tetragonal Cd2MgSSe2 (I-4m2) | DFT (PBE) | cell volume per atom 27.5 A^3/atom
antiperovskite Fe3ZnC, ε_biax = +1.6% in the (001) plane, all other strains zero | DFT-LDA | density of states N(E) averaged over approximately E_F ± 0.2 eV 0.725 states/eV per atom | spin polarization near E_F -70.80 % | largest local magnetic moment (spin contribution) 1.523 μ_B | strain energy 10.03 meV atom⁻¹ | average of the two in-plane principal stresses (tension taken as positive) 9.216 GPa
Cu2ZnPbS4 (Pmn21) | r2SCAN meta-GGA | density ρ 5.307 g cm⁻³ | average nearest-neighbor distance ⟨d_NN⟩ 2.335 Å | cell parameter a 7.742 Å | b 6.690 Å | c 6.378 Å | minimum nearest-neighbour distance for Pb 2.593 Å
TiRu2IrO8 (Pmmm) | SevenNet-0 (machine-learned potential) | lowest zone-center optical phonon frequency (negative if imaginary) -126.3 cm-1
monoclinic ordered Ge1.5Si1.5N4 (Cc) | r2SCAN meta-GGA | theoretical bandgap energy 3.59 eV
2H-WTe2 | r²SCAN+rVV10 (remark: without LO-TO splitting) | highest Γ-point phonon frequency 246 cm-1
triclinic La2FeCoO6 (P-1) | MACE-MPA-0 (machine-learned potential) | lowest zone-center optical phonon frequency (negative if imaginary) 75.76 cm-1
orthorhombic Ag2GeO3 (Cmc21) | DFT (PBEsol) | cell volume per atom 14.0 A^3/atom
orthorhombic LiBSeTe (Pmm2) | LAK | density of states N(E) averaged over approximately E_F ± 0.2 eV 0.087 states/eV per atom
cubic GeTe (Fm-3m) | DFT (PBEsol) | cell volume per atom 25.7 A^3/atom [experiment: volume 27.16 Å³/atom (diffraction)]
orthorhombic YLiS2O8 (Amm2), under 15 GPa | PBE0@PBE | theoretical minimum direct band gap 8.585 eV
CsCl-type ScAg | DFT (PBEsol) | theoretical bandgap energy 0.00 eV
orthorhombic Pb8S2Se3Te3 (Pmm2), under uniaxial strain of +2% in the [001] direction | r²SCAN+rVV10 (remark: doubtful) | hole effective mass m_h* harmonically averaged over directions 0.289 m_0
Al3P2As (P3m1), +2.4% biaxial strain in the (0001) plane, other dimensions held | revPBE+D3(BJ) | electron effective mass m* 0.33 m_0
InN, under uniaxial strain of -1% in the [0001] direction | DFT (PBEsol) | cell parameter a 3.542 Å | c 5.650 Å | density ρ 6.971 g cm⁻³ | average nearest-neighbor distance ⟨d_NN⟩ 2.151 Å | d_min(N–first shell) 2.151 Å | maximum distance from N to its first-shell neighbors 2.157 Å [experiment: unstrained InN (P63mc): a = 3.548, c = 5.703 Å, density 6.81 g/cm³ (298 K)]
monoclinic ordered Hf0.5Zr0.5Se2 (C2/m), strained +2.25% in shear between [010] and [001] | DFT (PBE) (remark: doubtful: the gap is so narrow that the bands may be crossed or inverted) | theoretical minimum direct band gap 0.118 eV
Sr3FeWO7 (I4mm), +1.8% shear strain between [001] and [110] | DFT (PBE) | largest local magnetic moment (spin contribution) 3.308 μ_B | strain energy 0.714 meV atom⁻¹ | shearing stress 0.911 GPa
tetragonal ScHf3Al12 (P4mm), under uniaxial strain of -2% in the [001] direction | DFT (PBE) | density of states N(E) averaged over approximately E_F ± 0.4 eV 0.302 states/eV per atom | strain energy 3.840 meV atom⁻¹ | uniaxial stress σ (positive in tension) -3.701 GPa
Janus SnSSe (P3m1) | PET-OMat-S+D3(BJ) (machine-learned potential) | bulk modulus B_0 35 GPa
Mg2Zn2Si4P3N5 (P1), -1% uniaxial strain along [100] | PET-OMat-S (machine-learned potential) | cell volume per atom 13.8 A^3/atom
GaTe, two-dimensional crystal | PBEsol+D3 | ionization energy 5.22 eV
CuPt-ordered InGaAs2 (R3m) | DFT (PBE) | density ρ 5.202 g cm⁻³ | average nearest-neighbor distance ⟨d_NN⟩ 2.542 Å | cell parameter a 4.223 Å | c 20.73 Å | minimum nearest-neighbour distance for Ga 2.493 Å
cubic CaPb3 (Pm-3m), in the LaPb3 lattice | DFT-LDA | VRH shear modulus G 18.36 GPa | aggregate Young's modulus Y (VRH) 48.01 GPa | elastic modulus C11 59.81 GPa | elastic modulus C12 32.44 GPa | elastic modulus C44 22.35 GPa | Poisson's ratio ν_H in the Hill approximation 0.307
ZnGeO2 (P4/nmm) | DFT-LDA | cell volume per atom 12.7 A^3/atom